Calculated properties

Crystal; Symmetry; System; measured; Functional; Result
rhombohedral SrTi(BO3)2; R-3; -; -; r2SCAN; volume per atom 11.3 Å³/atom
hexagonal Ti6Ga2P; P-62m; -; -; r2SCAN; compression modulus 139 GPa
tetragonal RhCu8; I4/mmm; (100) facet; -; r2SCAN; surface energy γ 1.83 J/m2
wurtzite BP; P63mc; -; -; r2SCAN+rVV10; E(NaCl-type) − E(this structure) 1172 meV per atom
Y2GaSn; P21/m; -; -; r2SCAN; first-step gravimetric H2 capacity 0.14 %
triclinic Al11O15N; P1; -; -; r2SCAN+rVV10; "density 3.71 g/cm^3; energy above the lowest-energy combination of other phases 60 meV per atom; E_coh 6.47 eV atom⁻¹"
Hf2Rh; Fd-3m; (100) surface; -; r2SCAN; surface energy γ 2.03 J/m2
MgIn2GeN4; I-42m; -; -; r2SCAN; "elastic shear modulus 70 GPa; Young's modulus 181 GPa"
CaO; -; -; band gap 7.0 eV; an optimally tuned hybrid; calculated bandgap energy 6.37 eV
tetragonal CuIn3As2Te2; P-4m2; -; -; HSE06+D3; volume per atom 28.1 Å³/atom
triclinic Cu3Mo2O9; P-1; -; Cu3Mo2O9 (monoclinic P2_1/m, P21/m): ordered moment 0.74 μB (for Cu, 1.6 K, neutron powder diffraction); r2SCAN; "largest atom-resolved magnetic moment 0.65 μB; μ0M 0.00 T; energy of the lowest non-ferromagnetic order relative to the ferromagnetic state -18 meV per magnetic atom"
orthorhombic Dy3Fe6Ge5; Immm; -; -; r2SCAN; volume per atom 16.6 Å³/atom